## Ga3AlO6 in R-3
r2SCAN+D3(BJ)-ATM results
formation energy per atom: -2.37 eV atom⁻¹

## Cs4Sr4AsPBi2 in I4mm
HSEsol results
computed energy band gap: 1.53 eV

## Cs2PdH4 in P42/mnm, under uniaxial strain of +3.6% in the [001] direction, other dimensions fixed
r2SCAN meta-GGA results
remark: without LO-TO splitting
maximum zone-center phonon frequency (no LO-TO splitting): 1859 cm-1

## MnF3 in Pm-3m
HSE06 hybrid DFT results
maximum atom-resolved spin moment: 3.907 μB
observed: MnF3 (monoclinic, C2/c): ordered moment 4 μB (for Mn, 4.2 K)

## ordered GaP0.25As0.25Sb0.5 in R3m
MS-PBEl results
remark: doubtful: it includes the strain energy of another functional's geometry
formation energy per atom: -0.20 eV atom⁻¹

## RbAlBr3Cl3 in P1
DFT (PBEsol) results
GH: 2.44 GPa
Young's modulus (Voigt–Reuss–Hill average): 6.33 GPa
maximum zone-centre phonon frequency ω_max of the modelled cell: 484.3 cm-1
enthalpy of mixing ΔH_mix from the P1 end members RbAlBr6 and RbAlCl6: 6.700 meV/atom
Poisson's ratio (Voigt–Reuss–Hill average): 0.297
polycrystalline longitudinal sound velocity: 1.774 km s⁻¹

## β-BeO, uniaxial strain ε = -1% along [001]
GLLB-SC results
computed smallest valence-to-conduction band gap at the same k-point: 11.03 eV
observed: unstrained BeO (wurtzite, P63mc): band gap 10.6 eV

## BaHfS3 in R-3c
HSE06 hybrid DFT results
computed energy band gap: 1.99 eV